Calculated properties

At the r2SCAN level, Bi2 K1 Na1 Pb4 S4 Se4 [P2/m] shows a formation energy of -0.77 eV atom⁻¹.
At the r2SCAN level, the (011) face of Cr3 Nb9 S16 [P2$_{1}$] shows an E$_{surf}$ of 1.10 J m-2.
According to r2SCAN+rVV10, the (110) face of Be1 Te4 Zn3 [P$\bar{4}$3m] has an E$_{surf}$ of 0.46 J m-2.
According to r2SCAN, Ca5 Pt2 [C2/c] has a formation energy of -0.74 eV atom⁻¹.
At the r2SCAN level, Nb2 Si3 Y3 [P6$_{3}$/mcm] shows an average volume per atom of 20.4 A^3/atom.
At the r2SCANh level, Ba2 Ca1 O6 Po1 [Fm$\bar{3}$m] (non-spin-polarized) shows a calculated band-gap energy of 3.29 eV.
According to r2SCAN+U+rVV10, CuGeO3 [P21/m] has a K$_{0}$ of 79 GPa. Experimentally, CuGeO3 (Pmma) has a bulk modulus of 40 GPa (energy-dispersive synchrotron X-ray diffraction).
According to HSE06, MgBe2N2 [P-3m1] has a calculated direct band gap of 6.60 eV.
At the a hydrogen-like model (on r2SCAN's band mass) level, a Ca$_{\mathrm{Nd}}$ center in Nd2 O2 Te1 [I4/mmm] (remark: a hydrogen-like estimate; 4f levels left out) shows a dopant acceptor ionization energy E$_{A}$ − E$_{V}$ of 0.02 eV and an ionisation energy of the defect's deepest level with respect to the closer band edge of 0.02 eV.
At the HSE06 level, Sr16AcBi7Sc7PaO48 [P-1] shows a formation energy of -2.58 eV atom⁻¹.
According to r2SCAN, In2 O5 Si1 [Pnnm] has a density ρ of 4.90 g/cm³, a signed distance to the hull of all other phases (positive above) of 71 meV/atom and a cohesive energy E$_{c}$ of 5.19 eV atom⁻¹.
According to r2SCAN, Ca2 Er1 O6 Ta1 [R3] has a formation energy of -3.49 eV atom⁻¹.
At the r2SCAN level, Fe5 Mn5 Si6 [Amm2] shows a highest magnetic moment on any atom of 3.23 Bohr magnetons, a magnetization of 1.48 T, an abs((N_↑ − N_↓)/(N_↑ + N_↓)) at E$_{F}$ of 45 % and a ferromagnetic stabilization energy relative to the lowest competing magnetic order of 20 meV per magnetic atom.
According to r2SCAN, C1 Si1 [Pbca] has a m*$_{DOS}$,e of 0.64 m_e, a DOS effective mass m$_{d}$* for holes of 1.07 m_e, a smallest vertical gap to the next band up among states near the conduction band edge of 0.00 eV, an effective electron mass m$_{n}$* in the direction of lowest mass of 0.30 m_e, an electron effective mass in the heaviest direction of 0.49 m_e and a magnitude of the exchange splitting of the conduction band edge of 0.00 eV. As measured, C1 Si1 (phase not stated) has an electron mass of 0.6 m_e.
According to r2SCAN+rVV10, F1 O27 S4 Tc1 Te7 [P1] (remark: the magnetic order is undecided) has a total magnetic moment per atom of 0.10 μ_B/atom.
According to HSE06, Au7 F48 Pb1 Sb7 Tc1 [P1] has a calculated band-gap energy of 2.71 eV.
At the HSE06 level, La4 O12 Si3 [I$\bar{4}$3d] shows a calculated band-gap energy of 6.40 eV.
At the r2SCAN+rVV10 level, Cs1 Ni2 Sb2 [I4/mmm] shows a calculated band-gap energy of 0.00 eV.
At the r2SCAN+U+rVV10 level, Co1 Mo1 O6 Te1 [P2$_{1}$2$_{1}$2] shows a calculated band-gap energy of 2.72 eV.
According to r2SCAN, Ca1 Lu4 Na1 O8 Tl1 [P2/c] has a formation energy of -3.16 eV atom⁻¹.
According to r2SCAN, Hf1 O6 Ra2 Ti1 [Fm$\bar{3}$m] has a density ρ of 9.13 g/cm³, a signed distance to the hull of all other phases (positive above) of 13 meV/atom and a cohesive energy E$_{c}$ of 6.52 eV atom⁻¹.
At the Slack's formula on r2SCAN+rVV10's elastic constants level, Cs2 Mg1 S3 [P$\bar{1}$] shows a Slack-model lattice thermal conductivity κ$_{L}$ at 300 K of 0.5 W/(m K).
According to r2SCAN, Fe5As2Te2 [P42/m] has a formation energy of -0.01 eV atom⁻¹.
At the r2SCAN level, the (11$\bar{2}$0) face of Cu3 K1 O6 Zr2 [P6$_{3}$/mcm] shows a valence band maximum below the vacuum level of 4.63 eV.
According to r2SCAN+rVV10, Li5 Mg1 Sb1 Se2 [Imm2] has an average volume per atom of 20.2 A^3/atom.
At the r2SCAN level, the (111) surface of L12 FePt3 [Pm-3m] shows an electron work function of 5.31 eV.
At the r2SCAN+U level, Ca1 O4 V2 [Fddd] shows a K$_{0}$ of 114 GPa.
At the r2SCAN+rVV10 level, Cu2 Mo3 Se8 Ti1 [R$\bar{3}$m] shows a total magnetic moment per atom of 0.00 μ_B/atom.
According to r2SCAN, Cu2WTe4 [I-42m] has a density ρ of 6.65 g/cm³, a signed distance to the hull of all other phases (positive above) of 12 meV/atom and a cohesive energy E$_{c}$ of 3.64 eV atom⁻¹.
According to r2SCAN, the (20$\bar{1}$) face of C5 Sc4 Ti2 [C2/m] has an electron work function of 2.36 eV.
According to r2SCAN+rVV10, Cs2CuAl4Si2 [I4/mmm] has a formation energy of -0.15 eV atom⁻¹.
At the HSE06 level, Fe1 Ge1 Mg3 O6 [C2] shows a calculated direct band gap of 3.11 eV, a density ρ of 4.47 g/cm³ and a signed distance to the hull of all other phases (positive above) of 89 meV/atom.